Calculated properties

[PBEsol] NbVO4 (Cmmm, no. 65), +0.75% [001] uniaxial strain: magnetization M = 0.3 μB/atom
[PBE+U] AgNiPbO4 (Imma, no. 74): magnetization M = 0.1 μB/atom
[PBEsol] AgCrSSe (R3m): magnetization M = 0.8 μB/atom
[r2SCAN] HfNi2 (Fd-3m), on the lattice of HfZn2: magnetization M = 0.0 μB/atom
[LDA] Co2B (dicobalt boride) (I4/mcm, no. 140): magnetization M = 0.6 μB/atom; vs experiment: saturation moment per atom 0.507 μB (printed per 3d atom)
[PBE+D3(BJ)] VNbSe4 (P-6m2, no. 187): magnetization M = 0.2 μB/atom
[optB88-vdW] BaNiSe2 (R-3m, no. 166), -1% (0001) biaxial strain: magnetization M = 0.0 μB/atom
[PBE] YTiO3 (R-3c): magnetization M = 0.2 μB/atom; vs experiment: YTiO3 (orthorhombic GdFeO3-type perovskite, Pnma): saturation moment per atom 0.16 μB (single crystal, magnetometry)
[LAK] Fe3C2Ge (P63/mmc, no. 194): magnetization M = 0.6 μB/atom
[PBE] RuCo (Pm-3m, no. 221): magnetization M = 0.8 μB/atom
[MS2] VSnS4 (Cmmm), at 1.5 GPa: magnetization M = 0.2 μB/atom
[PBEsol] B20 manganese silicide (P213, no. 198), -1.6% (001) biaxial strain: magnetization M = 0.4 μB/atom; vs experiment: unstrained MnSi (cubic B20, P213): saturation moment per atom 0.2 μB (single crystal, SQUID magnetometry)
[PBEsol] gamma′-tetranickel nitride: magnetization M = 0.3 μB/atom
[PBE] ScCr4Mn (P-3m1, no. 164): magnetization M = 0.0 μB/atom
[PBE] BiMn2VO7 (Cm, no. 8): magnetization M = 0.7 μB/atom
[r2SCAN] Mn2SSe (P-6m2), at 15 GPa: magnetization M = 0.0 μB/atom
[revPBE] NiPtF6 (R-3, no. 148): magnetization M = 0.2 μB/atom; vs experiment: saturation moment per atom 0.136 μB (LiSbF6 type, 4.2 K, magnetization vs 1/H)
[revPBE] ordered VTa0.5Nb0.5O4 (Immm, no. 71): magnetization M = 0.3 μB/atom
[r2SCAN] Sr5Ni2Cr3O14 (C2/m, no. 12): magnetization M = 0.2 μB/atom
[r2SCAN+rVV10] Na2CoSnO4 (C2/m, no. 12), -2% (001) biaxial strain: magnetization M = 0.4 μB/atom
[r2SCAN] Sr3Ni10O17 (C2/m, no. 12): magnetization M = 0.1 μB/atom
[rev-vdW-DF2] MnPtSb (P42/mmc, no. 131): magnetization M = 1.5 μB/atom; vs experiment: MnPtSb (F-43m): saturation moment per atom 1.38 μB
[PBE+U] Li2EuSi6O14 (C2, no. 5): magnetization M = 0.3 μB/atom
[PBEsol] Sr2MgReO6 (Fm-3m, no. 225), +3.6% shear deformation between [001] and [110]: magnetization M = 0.1 μB/atom